crystal	space group	system	theory	remark	result	experiment
moncheite (platinum ditelluride)	-	-	r²SCAN+D4	-	volume 25 Å³ per atom	volume 24.43 Å³/atom (diffraction)
ThHfO4	I41/a, #88	-	r²SCAN+rVV10	-	density 9.88 g/cm³; energy above competing phases 79 meV/atom; cohesive energy 8.05 eV/atom	-
NaPt8	C2/m, #12	(001) facet	r²SCAN	-	surface energy 1.2 J/m²	-
LiVO2(OH)2	P1, #1	-	r²SCAN+rVV10	-	bulk modulus 37 GPa	-
Ag2Te2Se	R-3m, #166	-	RPBE	+0.05 eV and −0.02 eV on other faces	adsorption energy of H by RPBE -0.55 eV	-
KTlGaAlSe4	P-42c, #112	-	HSE06	-	magnetic moment 0.0 μB per atom	-
BaIrAs2	Cmcm	(001) surface	r²SCAN	-	surface energy 0.7 J/m²	-
CsSc4Se6	C2/m	-	r²SCAN	-	bulk modulus 45 GPa	-
Lu3Au3Sb4	I-43d	-	PBEsol	-	magnetic moment 0.0 μB per atom	-
Pd2B	Pa-3, #205	-	r²SCAN	-	calculated band gap 0.0 eV	-
Cu3Zn2TaO6	C2/m, #12	-	r²SCAN	-	volume 12 Å³ per atom	-
Al7Sb2Te8	P1, #1	-	derived from HSE06, and from the study of doping limits (r²SCAN+rVV10, against HSE06's band edges)	-	span between the two doping limits 0.61 eV	-
Ca3Eu2C3P2	Pnma, #62	-	r²SCAN	-	bulk modulus 58 GPa	-
SrZnSbF	P4/nmm, #129	-	r²SCAN	-	formation energy -2.0 eV per atom	-
B3As2P	Imm2, #44	-	r²SCAN	-	formation energy -0.2 eV per atom	-
CsPt2Ge2	Fmmm, #69	-	r²SCAN	-	density 8.42 g/cm³; energy above competing phases -43 meV/atom; cohesive energy 4.47 eV/atom; states at Fermi level 0.24 per eV per atom	-